First-principles data

Li3NbO4 (space group C2/m)
functional: GGA-PBEsol
volume per atom: 9.2 A^3/atom
observed: volume 9.39 Å³/atom (20 K, diffraction)

orthorhombic WCu (space group Pmma)
functional: r²SCAN
volume per atom: 13.8 A^3/atom

trigonal SrFe$_{2}$Se$_{6}$ (space group P$\bar{3}$1m), under 1.5 GPa pressure
functional: PET-OMat-S (machine-learned potential)
volume per atom: 21.9 A^3/atom

Hg3Bi2S2Cl8 (space group C2/m)
functional: r²SCAN+D3(BJ)
volume per atom: 26.6 A^3/atom
observed: volume 26.40 Å³/atom (293 K, diffraction)